Calculated properties

- Ti<sub>3</sub>SrBa<sub>2</sub>O<sub>9</sub> (space group Amm2, orthorhombic), (001) plane strained biaxially by -1.6%: PET-OMAD-S (machine-learned potential) mean atomic volume 12.1 Å³/atom
- SnCaF<sub>4</sub> (space group R-3m, rhombohedral): SevenNet-l3i5 (machine-learned potential) mean atomic volume 15.5 Å³/atom
- Mg2SiO4 (space group C2/m), at 7.5 GPa: DFT (r2SCAN) mean atomic volume 10.0 Å³/atom [expt.: Mg2SiO4 (Pnma) at ambient pressure: volume = 10.36 Å³/atom (295 K, diffraction)]
- NbSiO4 (space group Cmmm): SevenNet-l3i5 (machine-learned potential) mean atomic volume 10.0 Å³/atom
- I-AuBr (space group I4<sub>1</sub>/amd, tetragonal), (001) plane strained biaxially by +1.5%: PBE+D3(BJ) mean atomic volume 28.7 Å³/atom [expt.: unstrained AuBr (I41/amd): volume = 27.85 Å³/atom (diffraction)]
- CuCo (space group Pm-3m, cubic): DFT (PBE) mean atomic volume 11.5 Å³/atom
- Sn<sub>3</sub>GeSi<sub>2</sub>N<sub>8</sub> (space group C2, monoclinic), uniaxial strain ε = -0.8% along [010]: PET-OMAD-S (machine-learned potential) mean atomic volume 12.4 Å³/atom
- ordered Hf<sub>0.75</sub>Zr<sub>0.25</sub>O<sub>2</sub> (space group P-1, triclinic), P-1-ordered, unlike-pair fraction 41%: DFT (PBEsol) mean atomic volume 11.4 Å³/atom